DFT results

| Compound | Space group | Case | Theory | Remark | Result | experimental value |
|---|---|---|---|---|---|---|
| Cs2TlCl5 | I4mm | neutral Cs vacancy, 32-atom cell, from the pure elements | PET-OMat-S+D3(BJ) (machine-learned potential) | - | E_f 5.39 eV | - |
| AlIn₅P₅As | Pm, #6 | neutral antisite Al on the In sublattice (site 5 of 5), pure-element reservoirs, 24-atom supercell | PET-MAD-S 1.6 (machine-learned potential) | - | E_f -0.60 eV | - |
| Fe₂TiSr₃O₉ | P-3m1, #164 | - | PBEsol+DMFT | - | largest long-lived d-shell local moment in the paramagnetic state 3.763 μB; instantaneous d-shell moment (maximum over sites) 3.924 μB | - |
| CuBaSi | P2₁3, #198 | - | HISS | - | calculated electronic band gap 0.00 eV | - |
| Zn₂IrMg₂ | C2/c, #15 | substitutional In on the Zn site, substitution level 1/12 | HSE | - | N(E) within ~0.4 eV of E_F 0.283 states/eV per atom | - |
| HgAgSBr | Pmma, #51 | - | HSE | - | calculated largest gap near E_F 2.467 eV; calculated HOMO-LUMO gap 2.467 eV | - |
| Co₃Mo(100) surface | Pmmn, #59 | t_film = 6.0 Å | r2SCAN+rVV10 | doubtful | workfunction 4.87 eV | - |
| HfS₃ | P2₁/m, #11 | - | HSE06+D3(BJ) | - | calculated largest gap near E_F 1.874 eV; calculated HOMO-LUMO gap 1.874 eV | band gap 1.95 eV |
| Ni₄CoFe(110) surface | Pmm2, #25 | t_film = 6.0 Å | HSE | - | total magnetic moment per atom 1.41 μ_B/atom | - |
| zinc-blende CdSe | - | - | LDA | - | electron effective mass m* 0.04 mₑ | CdSe (F-43m): electron mass 0.119 m_e (film, doped, 10.5 nm, 4.2 K, cyclotron resonance) |
| Pd3CuGa2 | P4/mmm | Au substituting for Cu, 1 in 4 | vdW-DF2 | doubtful: it includes the strain energy of another functional's geometry | substitution energy E_sub 0.21 eV | - |
| Ga₃AuLa₃Ge₂(10-10) surface | P-62m, #189 | t_film = 6.3 Å | HISS | - | N(E) within ~0.2 eV of E_F 0.255 states/eV per atom | - |
| NaGeP | P63mc | - | HISS | - | electron effective mass m* 0.28 mₑ | - |
| IrBiS | Pca21 | (100) surface, 6.1 Å film | GGA-PBEsol | - | specific surface energy 0.97 J/m2 | - |
| Zr₄Mg₃(0001) surface | P6₃/m, #176 | t_film = 12.4 Å | r2SCAN+rVV10 | - | specific surface energy 1.48 J/m2 | - |
| ZnCu₃Ni₄(100) surface | I4/mmm, #139 | t_film = 5.9 Å | r²SCAN | - | calculated electronic band gap 0.00 eV | - |